Simulation summary

Formula; Symmetry; Case; Theory; Volume [Å3/atom]; experimental value
C₄MoNb₃; I4/mmm; -; LDA; 11; -
C14H4S12; P21; -; rVV10; 16; volume = 16.21 Å³/atom (210 K, diffraction)
Rb₂SnTe₄Zn; I-42m; -1% [001] uniaxial strain; GGA-PBEsol; 34; -
HgSe₂Zn; Cm; -; Stillinger-Weber (force field); 25; -
wurtzite HgSe; -; -; LDA; 28; HgSe (F-43m): volume = 28.07 Å³/atom (diffraction)
Hf₄Mn; Ibam; (001) biaxial strain, ε = +0.5%; GGA-PBEsol; 20; -
Nb₃P₄Ti; Pmm2; -; vdW-DF3-opt1; 15; -
Cd₂Se₃TeZn₂; P3m1; -; GGA-PBEsol; 26; -